First-principles data

Compound, Symmetry, System, measured, Method, Result
P₂Pd₃S₈, "P3̄m1, no. 164", -, volume 22.54 Å³/atom (diffraction), PBE, cell volume per atom 26.7 Å³/atom
B1 PbSe, -, on the r2SCAN+rVV10 structure, "band gap 0.27 eV (powder, diffuse reflectance)", "r2SCAN+rVV10 with independent particles and G0W0's gap, where absorption reaches 1 per μm", calculated optical bandgap (Eg^opt) 1.04 eV
CeNaP₂Se₆, "P2₁/c, no. 14", on the r2SCAN+rVV10 structure, -, HISS, calculated smallest valence-to-conduction band separation at the same k-point 3.32 eV
Na₂O₂, "P6̄2m, no. 189", -, volume 12.48 Å³/atom (diffraction), SCAN, cell volume per atom 11.9 Å³/atom